Computed values

Calculations on Sn2ZnO3 (C2/m) (+1% biaxial strain in the (001) plane) with rSCAN yield a calculated energy band gap of 1.6 eV. Calculations on monoclinic ordered Sn₀.₇₅Ge₀.₂₅O₂ (P2) with DFT-PBEsol (remark: doubtful) yield a hole effective mass (harmonic mean over directions) of 2.398 m0. With HSE06@PBE, we obtain for Sn2Ge2SeTe3 (Cm) (-3% uniaxial strain along [001]) a calculated energy band gap of 0.5 eV. With MACE-MPA-0 (machine-learned potential), we obtain for tetragonal BiCoO₂S (P4mm) a volume of 16 A^3/atom. With DFT-PBE, we obtain for an atomically thin sheet of niobium(IV) selenide (+1% uniaxial strain in its plane, at right angles to a shortest lattice vector) an E_vac − E_F of 5.5 eV. As measured, MgS (Fm-3m) has a volume of 17.61 Å³/atom (diffraction). With DFT-PBEsol, we obtain for wurtzite magnesium monosulfide a volume of 23 A^3/atom. With DFT-r2SCAN, we obtain for hexagonal HfWN₂ (P6̄m2) a volume of 11 A^3/atom. With SevenNet-0 (machine-learned potential), we obtain for orthorhombic CaPbZr₂O₆ (Pmm2) a lowest zone-centre optic mode frequency (negative when imaginary) of -109.7 cm⁻¹. Calculations on GeSi2O6 (C2) (-1% uniaxial strain along [001]) with DFT-PBE (remark: doubtful) yield a hole effective mass (harmonic mean over directions) of 3.109 m0. Calculations on monoclinic Pb₂SnTiS₆ (Pm) with DFT (LDA) yield a volume of 24 A^3/atom. Calculations on 2H delafossite copper indium oxide (-2.4% biaxial strain in the (0001) plane) with MACE-MPA-0 (machine-learned potential) yield a lowest zone-centre optic mode frequency (negative when imaginary) of 33.46 cm⁻¹. Calculations on monoclinic hafnium germanate (P2₁/m) with DFT-PBE yield a heat of formation of -2.5 eV per atom. As measured, GaAl2N3 (alloy, P63mc) has a band gap of 4.87 eV (film, optical transmittance and reflectance). With DFT-PBE, we obtain for trigonal GaAl₂N₃ (P3̄m1) (+2.4% biaxial strain in the (0001) plane) a calculated minimum direct band gap of 2.292 eV. With MACE-MPA-0 (machine-learned potential), we obtain for tetragonal ordered Hf₀.₂₅Zr₀.₇₅O₂ (P4/mmm) a volume of 11 A^3/atom. Calculations on hexagonal Na3Sb (P63/mmc) (+3% uniaxial strain along [1-100]) with DFT-PBEsol yield an average strain perpendicular to the loading direction of -0.601 %. Calculations on tetragonal niobium monophosphide (I4₁md) (-3% biaxial strain in the (100) plane) with DFT-PBE yield a strain energy per atom of 28.30 meV atom⁻¹ and an average in-plane normal stress (+ tensile, − compressive) of -9.711 GPa. Calculations on orthorhombic Fe₁₄CoNi (Cmmm) (-1% biaxial strain in the (001) plane) with EAM (force field) yield a strain energy per atom of 2.512 meV atom⁻¹ and an average in-plane normal stress (+ tensile, − compressive) of -3.528 GPa. With DFT-PBE, we obtain for orthorhombic SrCoOS (Pmmm) (at 2 GPa) a maximum first-shell S–neighbour separation r_max of 2.247 Å and a volume change of -2.928 %. Calculations on MnNi (R-3m) with DFT (LDA) (remark: not the ground state; doubtful) yield a density of states within about 0.2 eV of the Fermi energy of 1.647 states/eV per atom and an avg. Fermi velocity v_F of 2.805 10⁵ m/s. With DFT-PBE, we obtain for TiPtAl2 (Fm-3m) (+1% uniaxial strain along [110], other dimensions held) a mean nearest-neighbour distance of 2.702 Å, a minimum first-shell coordination distance d_min of Al of 2.700 Å and a maximum first-shell Al–neighbour separation r_max of 2.724 Å. With DFT-PBE, we obtain for Cd3Zn3Se2Te4 (P3m1) (+3% uniaxial strain along [1-100]) a volume of 31 A^3/atom. With vdW-DF-cx, we obtain for ZrTiGe2 (R-3m) a calculated energy band gap of 0.0 eV. In the lab, Ba2MnS3 (Pnma) shows a volume of 27.66 Å³/atom (293 K, diffraction). With DFT-PBE, we obtain for Ba2MnS3 (P-6) a volume of 37 A^3/atom. Calculations on orthorhombic GeTiO₄ (Cmmm) with DFT (LDA) yield a volume of 10 A^3/atom. Calculations on monoclinic ordered SbCl₁.₅Br₁.₅ (Pm) (on the lattice of Ru2Cl3Br3) with DFT (LDA) yield a calculated energy band gap of 0.5 eV. Calculations on tetragonal Fe₂Co₂N (P4/mmm) (at 5 GPa) with DFT-PBE yield a density of states within about 0.2 eV of the Fermi energy of 0.868 states/eV per atom and a largest atomic spin magnetic moment of 2.173 μB. Calculations on orthorhombic ZrTaTi₆Si₈ (Pmm2) with DFT-PBEsol yield a density of states within about 0.4 eV of the Fermi energy of 0.590 states/eV per atom. Calculations on trigonal InGaAlN₃ (P3m1) (+3.6% uniaxial strain along [0001]) with HSE06@PBE yield a calculated energy band gap of 1.2 eV. With DFT (LDA), we obtain for Cs2NaAlCl6 (Fm-3m) a calculated minimum direct band gap of 4.086 eV. Calculations on trigonal ordered In₀.₅Ga₀.₅Se (P3̄m1) with HSEsol yield a calculated energy band gap of 1.1 eV. Calculations on monoclinic ordered PbSi₀.₅Ge₁.₅ (Cm) (+2.4% uniaxial strain along [001]) with DFT-PBEsol yield a volume of 28 A^3/atom. Experimentally, AgGaSe2 (I-42d) has a C11 of 80.1 GPa (inelastic neutron scattering), a C12 of 51.6 GPa (inelastic neutron scattering), a C13 of 52.6 GPa (inelastic neutron scattering) and a C33 of 70.7 GPa (inelastic neutron scattering). Calculations on chalcopyrite AgGaSe2 (I-42d) with MACE-MPA-0 (machine-learned potential) yield a G_Hill of 15.76 GPa, an E_Hill of 42.46 GPa, an elastic tensor component C11 of 63.93 GPa, an elastic tensor component C12 of 42.49 GPa, an elastic tensor component C13 of 38.69 GPa and an elastic tensor component C33 of 52.48 GPa.